Computed values

| compound | symmetry | case | method | result | measured |
|---|---|---|---|---|---|
| CdGaAsS | R3m | -2% biaxial strain in the (0001) plane | DFT-PBEsol | cell volume per atom 22.9 A^3/atom | - |
| YAuS₂ | P2/m | - | WC | calculated band gap 0.84 eV | - |
| barium dioxide | Cmcm | - | DFT-r2SCAN | cell volume per atom 20.6 A^3/atom | BaO2 (I4/mmm): volume = 16.33 Å³/atom (diffraction) |
| ZrSe₂I₂ | C2/m | under biaxial strain of -1% in the (001) plane | DD-r2SCANH | calculated band gap 2.32 eV | - |